Computed values

Compound	Symmetry	Case	measured	Method	Remark	Result
YRu₂Hg₃	P6/mmm, #191	-	-	r2SCAN	-	calculated energy band gap 0.00 eV
Ag2CO3	P21/m	-1% uniaxial strain along [001]	Ag2CO3 (P21/m): a = 4.852, b = 9.549, c = 3.254 Å (295 K, synchrotron X-ray powder diffraction, on the paper's own axes); unstrained Ag2CO3 (monoclinic, P21/m): density = 6.077 g/cm³ (293 K)	HSE06	-	lattice constant a 3.427 angstrom; lattice parameter b 9.703 angstrom; unit cell dimension c 4.925 angstrom; mass per unit volume 5.631 g/cm^3; average nearest-neighbour interatomic distance 1.590 angstrom; min. Ag–1NN distance 2.202 angstrom
Co2PdSe4	P-1	P-1 order	-	HSE06	-	density of states within about 0.4 eV of the Fermi energy 0.327 states/eV per atom
Ca₂P₂O₇	C2/m, #12	-	-	r2SCAN	-	mean distance between the Ca site and its first-shell neighbors 2.344 angstrom
Pb3STeSe	C2/m	+2.4% biaxial strain in the (100) plane	-	MACE-MPA-0 (machine-learned potential)	-	mean atomic volume 31.7 Å³/atom
ScHfAu₄Si₂	Amm2, #38	-1.6% biaxial strain in the (001) plane	-	r2SCAN+SOC	-	calculated energy band gap 0.00 eV
C3H5Br5NNb	Pna21	-	-	HISS	-	calculated energy band gap 3.05 eV
GdPtPO	P4/nmm, #129	-	-	mBEEF	-	magnetization M 1.74 μB per atom
Ti₃Co₂Al₃	P6̄2m, #189	-	-	r2SCAN	-	mean atomic volume 14.5 Å³/atom
FeMg6Ge2	P-62m	-4.5% biaxial strain in the (11-20) plane	-	r2SCAN	-	lattice constant a 7.648 angstrom; unit cell dimension c 3.010 angstrom; mass per unit volume 3.647 g/cm^3; average nearest-neighbour interatomic distance 2.728 angstrom; min. Mg–1NN distance 2.654 angstrom; longest Mg bond length in the first coordination shell 3.161 angstrom
VPt3Se6Te2	P3m1	+2% uniaxial strain along [11-20]	-	r2SCAN+D3(BJ)	-	magnetization M 0.13 μB per atom
RbTe	Pbam, #55	+1.6% uniaxial strain along [100]	-	PBEsol	doubtful	direction-averaged optical dielectric constant 6.666; directionally averaged long-wavelength refractive index 2.582
CO2	P42/mnm	started as P42/mnm	-	r2SCAN	doubtful: it includes the strain energy of another functional's geometry	relative total energy (R3̄c phase taken as zero) -1.27 meV per atom
FePdS2	P-6m2	-	-	MACE-MPA-0 (machine-learned potential)	-	B0 86 GPa
Pd₇In	I4/mmm, #139	-	-	SCAN	-	calculated energy band gap 0.00 eV
Zn₂HfSiO₆	R3, #146	-	-	HSE06	-	formation energy -2.44 eV atom⁻¹